Computed values

LuGaO3 in Imma by GGA-PBEsol => min. optical phonon freq. at Γ (imag. as negative) -106.4 1/cm, direction-averaged optical dielectric constant 4.584, polarization-averaged long-wavelength refractive index 2.141
NbSn2S6 in C2/m by r2SCAN+D3(BJ) => ⟨dNN⟩ (Nb site, 6-fold coordination) 2.491 angstrom
hexagonal zinc metatitanate, -0.5% strain applied along the [0001] axis by GGA-PBEsol => cell volume per atom 10.2 A^3/atom
MgScRhPt in F-43m by HSE12s => DOS near EF (about ±0.4 eV) 0.430 states/eV per atom
Rb2Ge2Se5 in P2_1/c, keeping the K2Ge2Se5 lattice by GGA-PBEsol (remark: doubtful) => hole conductivity effective mass (directional harmonic mean) 4.227 m₀
Co2Pt2Ni in Imm2 by PET-OMat-S (machine-learned potential) => min. optical phonon freq. at Γ (imag. as negative) 92.84 1/cm
Sc2PdAl4Ge2 in I4/mmm by PET-OMat-S (machine-learned potential) => elastic constant C44 36.92 GPa, VRH Poisson's ratio 0.306, polycrystalline longitudinal sound velocity 5.586 km/s, transverse acoustic velocity vT in polycrystalline form 2.954 km/s, θD from the mean sound velocity 373.9 K
β-SnSe in Cmcm, at 2 GPa by rVV10 => calculated Eg^dir 0.279 eV [lab value: SnSe (orthorhombic layered Pmcn, Pnma) at ambient pressure: smallest direct gap = 1.05 eV (300 K, polarised white-light reflection/transmission)]
Be3Zn3SeTe5 in P3m1 by GGA-PBEsol => θD from the mean sound velocity 273.4 K
TaNbAgCo3 in R3m by LDA (remark: doubtful: the average over energy may be far from the value at the Fermi level itself, and can even change the other way) => DOS near EF (about ±0.2 eV) 1.244 states/eV per atom
CsRbNaAs in P6_3mc by r2SCAN+D3(BJ)-ATM => cell volume per atom 37.3 A^3/atom
FePt2Mn in Pmmm by r²SCAN (remark: not the ground state) => min. optical phonon freq. at Γ (imag. as negative) 94.67 1/cm